Computed values

Compound & Space group & Case & experiment & Theory & V/N [Å³ per atom] \\
\hline
ordered AlAs0.75Sb0.25 & R3m & +1% uniaxial strain parallel to [0001] & - & DFT (PBEsol) & 25 \\
Pb4Nb2O9 & P63/m & - & - & SevenNet-l3i5 (machine-learned potential) & 17 \\
Zr2V4Mo2Si3Ge & C2 & - & - & r2SCAN meta-GGA & 15 \\
Au4Ga3Bi3 & P3m1 & - & - & HSE06 hybrid DFT & 24 \\
2H-TaS2 & - & +2.4% uniaxial strain parallel to [1-100] & unstrained TaS2 (P63/mmc): volume = 19.18 Å³/atom (diffraction) & r2SCAN+D3(BJ) & 20 \\
ScNbRuIn & P4mm & +1.6% uniaxial strain parallel to [100] & - & DFT (PBEsol) & 18 \\
Ti4CuTe8 & F-43m & - & - & HSE06 hybrid DFT & 27 \\
MgAg2ZrSe4 & I-4 & - & - & CHGNet 0.3.0+D3(BJ) (machine-learned potential) & 27 \\
Ta3Pt2Ni & P21/m & - & - & r2SCAN meta-GGA & 16 \\
Ag3AuO6 & P1 & - & - & DFT (PBEsol) & 13 \\
CaSe & P63/mmc & - & - & PET-OMat-S (machine-learned potential) & 27 \\
Ti4Ru2NiAl9 & P4mm & +2% uniaxial strain parallel to [001] & - & PET-OMat-S (machine-learned potential) & 15 \\
In4Sn4SbP3 & P-43m & - & - & PET-OMAD-S (machine-learned potential) & 28 \\
CaCu2Si2 & I4/mmm & at 16 GPa & CaCu2Si2 (I4/mmm) at ambient pressure: volume = 16.32 Å³/atom (diffraction) & DFT (PBEsol) & 14 \\
Hf4TeS & Pmma & - & - & DFT (PBEsol) & 21 \\
C10H3Br2Cl2IN2 & P1 & under an applied pressure of 1 GPa & C10H3Br2Cl2IN2 (P1) at ambient pressure: volume = 16.71 Å³/atom (110 K, diffraction) & r2SCAN+rVV10 & 15 \\